Computed values

| formula | space group | case | experiment | theory | result |
|---|---|---|---|---|---|
| monoclinic Ge2Si2C | Cm, No. 8 | neutral V_Ge (next to 1 C), simulation box of 50 atoms | - | GFN1-xTB (tight binding) | electronic density of states near the Fermi level (within about 0.4 eV) 0.273 states/eV per atom |
| Fe2Co4NiPd3 | P1 | - | - | r2SCAN meta-GGA | electronic density of states near the Fermi level (within about 0.4 eV) 0.830 states/eV per atom; spin polarisation of the electronic states near the Fermi level -69.73 %; maximum spin magnetic moment on a single atom 2.982 Bohr magnetons |
| orthorhombic SrCa3Ag3Pd | Pmm2, No. 25 | - | - | DFT (PBEsol) | electronic density of states near the Fermi level (within about 0.4 eV) 0.567 states/eV per atom |
| cubic K3WS4 | I-43m, No. 217 | - | - | HSE06 hybrid DFT | electronic density of states near the Fermi level (within about 0.4 eV) 0.509 states/eV per atom |
| orthorhombic NiBiTe | Pmn21, No. 31 | - | - | HSE06 hybrid DFT | electronic density of states near the Fermi level (within about 0.4 eV) 0.421 states/eV per atom |
| LaRh4Sn6 | I-42m | - | - | DFT (PBEsol) | electronic density of states near the Fermi level (within about 0.4 eV) 0.465 states/eV per atom |
| tetragonal La8SiSb5Bi2 | I-42d, No. 122 | long dopant–dopant distance | - | vdW-DF-cx | electronic density of states near the Fermi level (within about 0.4 eV) 0.493 states/eV per atom |
| V5S8 | C2/m | - | ordered moment 1.5 μB (for V, neutron diffraction) | MS2 | electronic density of states near the Fermi level (within about 0.4 eV) 0.373 states/eV per atom; spin polarisation of the electronic states near the Fermi level 63.93 %; maximum spin magnetic moment on a single atom 1.869 Bohr magnetons |
| Al4Zr2C5 | C2/m | Mo substituting for Zr, 1 in 6 | - | DFT-LDA | electronic density of states near the Fermi level (within about 0.4 eV) 0.195 states/eV per atom |
| AlB2-type YB2 | P6/mmm | Ag substituting for Y, 1 in 8 | - | HSE06 hybrid DFT | electronic density of states near the Fermi level (within about 0.4 eV) 0.162 states/eV per atom |
| tetragonal U3Al2Si3 | I4cm, No. 108 | - | - | r2SCAN meta-GGA | electronic density of states near the Fermi level (within about 0.4 eV) 0.993 states/eV per atom; spin polarisation of the electronic states near the Fermi level 66.58 %; maximum spin magnetic moment on a single atom 2.397 Bohr magnetons |
| triclinic Ag2Pd4Al | P1, No. 1 | - | - | WC | electronic density of states near the Fermi level (within about 0.4 eV) 0.429 states/eV per atom |
| rhombohedral Sc8As3PSe4 | R-3m, No. 166 | - | - | HSE06 hybrid DFT | electronic density of states near the Fermi level (within about 0.4 eV) 0.330 states/eV per atom |
| monoclinic Na6CdGe2 | C2/m, No. 12 | - | - | HSE06 hybrid DFT | electronic density of states near the Fermi level (within about 0.4 eV) 0.096 states/eV per atom |
| CsCl-type CoSi | Pm-3m | Li substituting for Si, 1 in 16 | - | HSE06 hybrid DFT | electronic density of states near the Fermi level (within about 0.4 eV) 0.110 states/eV per atom; spin polarisation of the electronic states near the Fermi level 47.98 %; total spin moment m_s of the cell 13.79 Bohr magnetons; maximum spin magnetic moment on a single atom 1.048 Bohr magnetons |
| L12 VNi3 | Pm-3m | - | - | BEEF-vdW | electronic density of states near the Fermi level (within about 0.4 eV) 1.154 states/eV per atom; spin polarisation of the electronic states near the Fermi level 59.87 %; maximum spin magnetic moment on a single atom 0.944 Bohr magnetons |